1. NbFe2Ni8 (C2/m): r2SCAN DOS within ~0.4 eV of E$_F$ 0.830 states/eV per atom, spin polarization around the Fermi energy -41.60 %, maximum spin magnetic moment on a single atom 3.151 μB
2. TlSbSeTe (R3m, no. 160): PET-OMAD-S (machine-learned potential) mean atomic volume 29.8 Å^3/atom
3. Cs$_2$PtTeO$_6$ (P$\bar{3}$m1, no. 164): PBEsol (remark: doubtful) direction-averaged hole mass m$_h$ (harmonic mean) 4.966 m₀
4. CoSe (I4/m, no. 87): r2SCAN mean atomic volume 15.9 Å^3/atom [experiment: CoSe (P63/mmc): volume = 15.12 Å³/atom (diffraction)]
5. CoB4O7 (Cmcm), no spin: r2SCAN unit cell dimension a 10.80 angstrom, b-axis length 6.345 angstrom, unit-cell edge length c 5.104 angstrom, D$_{calc}$ 4.067 g/cm^3, mean nearest-neighbor separation 1.498 angstrom [experiment: CoB4O7 (Cmcm): a = 10.87 Å (single crystal, single-crystal diffraction, on the paper's own axes)]
6. YTe (P-6m2): r2SCAN D$_{calc}$ 6.066 g/cm^3, mean nearest-neighbor separation 3.119 angstrom, unit cell dimension a 4.115 angstrom, unit-cell edge length c 4.041 angstrom, ⟨d⟩ from the Y site to its 6 NNs 3.119 angstrom
7. Ag$_2$ZnSiSSe$_3$ (Cc, no. 9): PET-OMAD-S (machine-learned potential) highest zone-center phonon frequency of the computed cell 472.2 cm^-1, E$_{rel}$ (reference: Cm ordering, 67% unlike pairs) -7.054 meV per atom
8. Ag2BiGaSe4 (P-1), P-1 order: MS-PBEl (remark: doubtful: it includes the strain energy of another functional's geometry) E$_{form}$ -0.27 eV atom⁻¹
9. CsUTiTe$_5$ (Pmma, no. 51), +1.6% isotropic strain within the (001) plane: SevenNet-l3i5 (machine-learned potential) mean atomic volume 35.9 Å^3/atom
10. Sn3Si5C6Ge2 (P3m1), +0.8% biaxial strain in the (0001) plane: HSE06 DOS within ~0.4 eV of E$_F$ 0.083 states/eV per atom
11. Ga$_8$NAs$_4$Sb$_3$ (R3m, no. 160), lattice fixed to that of In$_8$NAs$_4$Sb$_3$: r2SCAN mean nearest-neighbor separation 2.555 angstrom, d$_{avg}$ (Ga site to first-shell neighbours) 2.657 angstrom
12. AsInS$_2$ (R3m, no. 160): LDA (remark: doubtful: it relaxed to a cell whose proportions differ from the given one's by over 8%) calculated minimum direct band gap 0.629 eV
13. ScPt3Ge (P4mm), on the lattice of YPt3Ge: r2SCAN bulk modulus B 122 GPa
14. LiCd$_2$GaS$_4$ (I$\bar{4}$, no. 82): MGGAC direction-averaged hole mass m$_h$ (harmonic mean) 0.596 m₀
15. Si$_4$H$_8$N$_2$S$_2$ (C2/c, no. 15), -1% isotropic strain within the (100) plane: rVV10 direction-averaged hole mass m$_h$ (harmonic mean) 4.830 m₀, E$_{strained}$ − E$_{unstrained}$ 0.206 meV per atom, average in-plane normal stress (+ tensile, − compressive) -0.216 GPa
16. CaH2 (Fm-3m): HSE06 calculated bandgap 1.10 eV